Crystal	Symmetry	System	Theory	Result	experiment
Cd3CoMn8O16	No. 21	-	PBE+U	unit-cell edge length a 8.299 Å; b-axis lattice constant 8.393 Å; length of lattice vector c 9.838 Å	-
tetragonal BaTiO3	P4mm	at 8 GPa	GGA-PBEsol	unit-cell edge length a 3.922 Å; length of lattice vector c 3.937 Å; D_calc 6.392 g/cc; avg. NN distance r_NN 2.093 Å; distance from titanium to the closest atom in its first coordination shell 1.892 Å; longest Ti–X distance (X = first-shell neighbor) 2.045 Å	BaTiO3 (P4mm) at ambient pressure: density = 6 g/cm³ (300 K); BaTiO3 (tetragonal perovskite, P4mm) at ambient pressure: a = 3.99, c = 4.03 Å (298 K, diffraction)
AuIn4	No. 12	ε_[010] = -0.8%, uniaxial	GGA-PBEsol	unit-cell edge length a 6.191 Å; b-axis lattice constant 3.539 Å; length of lattice vector c 11.14 Å; D_calc 9.078 g/cc; avg. NN distance r_NN 2.930 Å; distance from gold to the closest atom in its first coordination shell 2.802 Å	-
RuCo3Si8	No. 65	-	GGA-PBE	unit-cell edge length a 7.617 Å; b-axis lattice constant 11.11 Å; length of lattice vector c 3.799 Å; D_calc 5.191 g/cc; avg. NN distance r_NN 2.325 Å	-
Ge8Se3Te5	No. 8	-	r²SCAN	unit-cell edge length a 7.682 Å; b-axis lattice constant 4.100 Å; length of lattice vector c 26.79 Å; D_calc 5.736 g/cc; avg. NN distance r_NN 2.719 Å; angle β between the conventional lattice vectors a and c 92.47 deg	-
Ge15Si	No. 156	-	GGA-PBE	unit-cell edge length a 4.058 Å; length of lattice vector c 26.61 Å; D_calc 4.889 g/cc; avg. NN distance r_NN 2.483 Å; distance from silicon to the closest atom in its first coordination shell 2.452 Å; longest Si–X distance (X = first-shell neighbor) 2.469 Å	-
KSrCO3F	P-6m2	+1.5% uniaxial strain along [0001]	GGA-PBEsol	unit-cell edge length a 5.226 Å; length of lattice vector c 4.765 Å; D_calc 3.030 g/cc; avg. NN distance r_NN 1.842 Å; distance from oxygen to the closest atom in its first coordination shell 1.298 Å; longest O–X distance (X = first-shell neighbor) 1.298 Å	unstrained KSrCO3F (P-6m2): a = 5.26, c = 4.696 Å
ReSSe	R3m	-	r2SCAN+D3(BJ)	unit-cell edge length a 3.211 Å; length of lattice vector c 18.80 Å; D_calc 8.817 g/cc; avg. NN distance r_NN 2.428 Å	-
Si2N2O	Cmc21	-0.5% biaxial strain in the (001) plane	GGA-PBE	unit-cell edge length a 8.921 Å; b-axis lattice constant 5.522 Å; length of lattice vector c 4.904 Å; D_calc 2.755 g/cc; avg. NN distance r_NN 1.675 Å; distance from silicon to the closest atom in its first coordination shell 1.637 Å	Si2N2O (Cmc21): a = 8.871, b = 5.491, c = 4.85 Å (diffraction, on the paper's own axes); unstrained Si2N2O (orthorhombic, Cmc21): density = 2.81 g/cm³ (theoretical (full) density)
titanium arsenide (TiAs)	No. 194	ε_biax = +2% in the (0001) plane	GGA-PBE	unit-cell edge length a 3.724 Å; length of lattice vector c 11.88 Å; D_calc 5.714 g/cc; avg. NN distance r_NN 2.587 Å; distance from arsenic to the closest atom in its first coordination shell 2.560 Å; longest As–X distance (X = first-shell neighbor) 2.669 Å	unstrained TiAs (P63/mmc): a = 3.642, c = 12.092 Å (powder XRD)
PtNiCu2	No. 25	-	GGA-PBE	unit-cell edge length a 2.661 Å; b-axis lattice constant 3.653 Å; length of lattice vector c 5.239 Å; D_calc 12.42 g/cc; avg. NN distance r_NN 2.559 Å	-
tetragonal SrHfO3	I4/mcm	-	GGA-PBEsol	unit-cell edge length a 5.714 Å; length of lattice vector c 8.271 Å; D_calc 7.725 g/cc; avg. NN distance r_NN 2.174 Å; distance from strontium to the closest atom in its first coordination shell 2.588 Å; longest Sr–X distance (X = first-shell neighbor) 2.857 Å	SrHfO3 (perovskite): density = 7.74 g/cm³ (from unit-cell volume)
Pt3TeSSe4	-	2D sheet, uniaxially strained by +0.8% along a shortest lattice vector	GGA-PBEsol	unit-cell edge length a 3.740 Å; b-axis lattice constant 19.23 Å; avg. NN distance r_NN 2.477 Å; separation of the outermost nuclei along the surface normal 2.919 Å; distance from platinum to the closest atom in its first coordination shell 2.392 Å; longest Pt–X distance (X = first-shell neighbor) 2.636 Å	-
PtSi	Pmmn	at 8 GPa	GGA-PBE	unit-cell edge length a 3.393 Å; b-axis lattice constant 3.395 Å; length of lattice vector c 4.953 Å; D_calc 12.99 g/cc; avg. NN distance r_NN 2.422 Å; average of the 10 shortest interatomic distances from the Pt site 2.692 Å	PtSi (MnP type, Pnma) at ambient pressure: density = 12.4 g/cm³
SrFe3Sn6	No. 63	-	GGA-PBE	unit-cell edge length a 7.742 Å; b-axis lattice constant 26.23 Å; length of lattice vector c 4.359 Å	-
PbSi2C2Sn	No. 156	ε_biax = -0.75% in the (0001) plane	rev-vdW-DF2	unit-cell edge length a 3.131 Å; length of lattice vector c 11.75 Å; D_calc 6.758 g/cc; avg. NN distance r_NN 2.113 Å; distance from lead to the closest atom in its first coordination shell 2.812 Å; longest Pb–X distance (X = first-shell neighbor) 3.131 Å	-